Simulation summary

1. In2Au2Sn (#11), (010) surface plane, 7.1 Å film: r2SCAN work function 4.41 eV
2. Rb2HOBr (#11): r2SCAN+rVV10 computed smallest direct gap 4.048 eV
3. Hg3ZnS4 (#215), neutral point defect Va_Zn, 32-atom cell: r2SCAN+SOC computed widest gap near the Fermi level 0.604 eV, computed gap between filled and empty levels 0.000 eV
4. LiAg3Cl4 (I-42m), (100) surface, 5.8 Å film: WC ionization potential 7.19 eV
5. CaNbPd6 (#123): BEEF-vdW (remark: doubtful) density of states within about 0.4 eV of the Fermi level 0.405 states/eV per atom
6. Ti6PdAu (#200), point defect Li_Pd, 1 in 4: r2SCAN density of states within about 0.4 eV of the Fermi level 1.153 states/eV per atom
7. SrCaS2O8 (P-3m1), N substituting for O (1-fold site), 1 in 24: SevenNet-0 (machine-learned potential) substitution energy 4.61 eV
8. brannerite (UTi2O6): PBEsol lattice constant a 9.901 Å, lattice constant b 3.728 Å, lattice constant c 6.826 Å [measured: a = 9.812, b = 3.77, c = 6.925 Å (brannerite (monoclinic), powder, diffraction, on the paper's own axes)]
9. Co2Pd3Ni (#156): HSE06 (remark: doubtful: it includes the strain energy of another functional's geometry) formation energy -0.12 eV/atom
10. Ni2Cu (#15), (001) surface plane, 6.1 Å film: HSEsol (remark: doubtful: the cells may be in different spin or electronic states, so their differences needn't come from the stated change) density of states within about 0.2 eV of the Fermi level 0.209 states/eV per atom, spin polarisation near the Fermi level -0.20 %, largest spin moment on one atom 0.962 μB
11. InAl2P3 (R3), neutral P vacancy (site 4 of 4), 48-atom cell, from the pure elements: optB86b-vdW (remark: doubtful: it includes the strain energy of another functional's geometry) formation energy 3.74 eV
12. TaNbCo (#69), (110) surface plane, 8.5 Å film: r2SCAN mean distance to the nearest neighbour 2.495 Å, distance between the film's outermost nuclei 7.410 Å, shortest distance between two atoms 2.423 Å
13. LaIrO4 (#14), (001) surface plane, 3.7 Å film: r2SCAN mean distance to the nearest neighbour 1.931 Å, distance between the film's outermost nuclei 3.228 Å, shortest distance between two atoms 1.812 Å
14. CrPd6Zn (#47), point defect Hg_Zn, 1 in 4: HSE06 density of states within about 0.4 eV of the Fermi level 0.528 states/eV per atom, spin polarisation near the Fermi level -26.46 %, net spin moment of the cell 2.969 μB, largest spin moment on one atom 3.558 μB
15. Li2BaMg2Si2 (#166), point defect Cd_Li, 1 in 14: r2SCAN+SOC density of states within about 0.4 eV of the Fermi level 0.137 states/eV per atom
16. PdGa4Al (#140), point defect Cd_Al, 12.5% Cd: HSE06 density of states within about 0.4 eV of the Fermi level 0.220 states/eV per atom
17. Sc3Zn2Ga (P4/mmm): SevenNet-l3i5 (machine-learned potential) volume 18.8 Å³/atom
18. WMoPd4 (#123): r2SCAN lattice constant a 2.745 Å, lattice constant c 11.94 Å, density 13.03 g/cm³, mean distance to the nearest neighbour 2.745 Å, shortest distance between two atoms 2.745 Å
19. Nb4AlGeC2 (#187), neutral point defect Ar_i, 32-atom cell: HSEsol density of states within about 0.4 eV of the Fermi level 0.343 states/eV per atom
20. Ga7AlTeSe7 (#156), neutral point defect Va_Ga (site 4 of 7), 48-atom cell, from the pure elements: PET-OMat-S+D3(BJ) (machine-learned potential) formation energy 2.56 eV
21. Rb2AgCuBr4Cl2 (#139), point defect S_Cl, 1 in 8: r2SCAN (remark: doubtful: the moment doesn't fit the electron count, so bands are partly filled on this k-mesh) net spin moment of the cell 1.594 μB, largest spin moment on one atom 0.619 μB
22. CaNi2SiAs (#107): PET-OMat-S (machine-learned potential) bulk modulus 98 GPa
23. cubic PdSe2, point defect Mg_Pd, 1 in 8: r2SCAN+SOC density of states within about 0.4 eV of the Fermi level 0.530 states/eV per atom
24. Ba2LaTaO6 (#148), point defect Se_O, 1 in 18: PBEsol substitution energy 3.45 eV